compound & space group & experiment & method & remark & formation energy per atom [eV per atom] \\
\hline
AgIr2Cu21 & P2/m, no. 10 & - & r2SCAN & - & 0.1 \\
Sc4NiPt3Pd4Zn2Cd2 & Fmm2 & - & r2SCAN & - & -0.8 \\
Sc6Ag5Sn & Immm, no. 71 & - & HSE06 & doubtful: it includes the strain energy of another functional's geometry & -0.4 \\
ScZrFeSi2 & C2/m, no. 12 & - & r2SCAN & - & -0.7 \\
Ca2ScOsO6 & P21/c & - & MACE-MPA-0+D3(BJ) (machine-learned potential) & not the ground state & -2.7 \\
Cs2CaICl3 & Immm & - & r2SCAN & - & -2.3 \\
RbCaVI5Cl & P1, no. 1 & - & r2SCAN & - & -1.6 \\
PtNi2Sn4 & R-3m & - & r2SCAN & - & -0.3 \\
Au8Ag3 & C2/m, no. 12 & - & PBEsol & - & 0.0 \\
RbSb & P2_12_12_1, no. 19 & formation enthalpy -100 kJ/mol, or -0.5182 eV/atom (298.15 K, National Bureau of Standards selected value) & PET-OMAD-S (machine-learned potential) & - & -0.4 \\
SrAgAl5Ga & P4mm, no. 99 & - & rMS-RPBEl & - & -0.2 \\
Sc2ZnAl & P4/mmm & - & mBEEF & doubtful: it includes the strain energy of another functional's geometry & -0.5 \\
SrSi7P10 & P1, no. 1 & - & r2SCAN & - & -0.3 \\
ZrUS2Se2 & Pmn2_1, no. 31 & - & HSE06 & doubtful: it includes the strain energy of another functional's geometry & -1.7 \\
Sr4PbSe5 & I4/m, no. 87 & - & r2SCAN+rVV10 & - & -2.0 \\
Hf2Ta3VC6 & C2/m, no. 12 & - & PBEsol & - & -0.7 \\